DFT results

When RuLaBa2O6 (P-1) is measured, the ordered moment is 1.96 μB (powder, for Ru, neutron diffraction). DFT (PBE) predicts that RuLaBa2O6 (R-3) has a maximum atom-resolved spin moment of 1.908 Bohr magnetons.
DFT (PBEsol) predicts that NiCo5Ir2 (C2/m) has a minimum first-shell coordination distance d_min of Ir of 2.522 angstrom and a longest Ir bond length in the first coordination shell of 2.568 angstrom.
SevenNet-0 (machine-learned potential) predicts that Ge2SSeTe2 (C2/m) (remark: doubtful: it relaxed to a cell whose proportions differ from the given one's by over 8%; without LO-TO splitting) has a highest-frequency Γ mode without LO–TO splitting of 243 cm^-1.
DFT (PBEsol) gives Ge4Si (Imma) (-1.5% biaxial strain in the (001) plane) an average in-plane normal stress (+ tensile, − compressive) of -2.160 GPa.
vdW-DF-C09 gives SnZrSrPbO6 (P4/mmm) a volume per atom of 14.0 Å³ per atom.
DFT (r2SCAN) predicts that Zn2NiO3 (Cm) (remark: not the ground state) has a theoretical electronic band gap of 0.00 eV.
DFT (PBEsol) gives SnZnCu2S3Se (P1) (remark: doubtful: the gap is so narrow that the bands may be crossed or inverted) a theoretical minimum vertical band gap of 0.070 eV.
GFN1-xTB (tight binding) predicts that a freestanding sheet of GeC (germanium carbide) (uniaxial strain ε_xx = +1.6%, x ∥ shortest lattice vector) has a strain energy of 4.244 meV per atom and a σ_2D (uniaxial, tensile positive) of 1.824 N/m.
PET-MAD-S 1.6 (machine-learned potential) gives AlTiAs (Fdd2) (biaxially strained by +1.2% in the (001) plane) a strain energy of 3.997 meV per atom and an average in-plane normal stress (+ tensile, − compressive) of 3.300 GPa.
PET-OMat-S (machine-learned potential) gives CuGaS2 (copper gallium disulfide) (P3m1) (biaxially strained by +1% in the (0001) plane) a strain energy of 1.795 meV per atom and an average in-plane normal stress (+ tensile, − compressive) of 1.472 GPa.
DFT (PBEsol) gives SiGe (P63mc) (-4.5% biaxial strain in the (0001) plane) an ε_zz (z normal to the (0001) plane) of 2.025 %.
DFT (PBEsol) gives Sn2Si3Ge5 (I-4m2) (-2.4% uniaxial strain along [110]) a volume per atom of 23.7 Å³ per atom.
MACE-MPA-0 (machine-learned potential) gives ZnCaO2 (R-3m) an elastic constant C44 of 47.45 GPa, a VRH Poisson's ratio of 0.362, a polycrystalline longitudinal sound velocity of 6.328 km/s, an aggregate shear-wave velocity V_S of 2.945 km/s and a Debye characteristic temperature from elastic data of 430.4 K.
SevenNet-l3i5 (machine-learned potential) predicts that MgNaKF4 (I4mm) (biaxially strained by -3.6% in the (001) plane) has a volume per atom of 13.7 Å³ per atom.
DFT-LDA gives Al4Pt (C2/m) (under an applied pressure of 10 GPa) a volume per atom of 14.0 Å³ per atom.
DFT (PBEsol) predicts that TiZrLi4Si2O10 (P4mm) (biaxially strained by -2.4% in the (001) plane) has a theoretical minimum vertical band gap of 3.803 eV.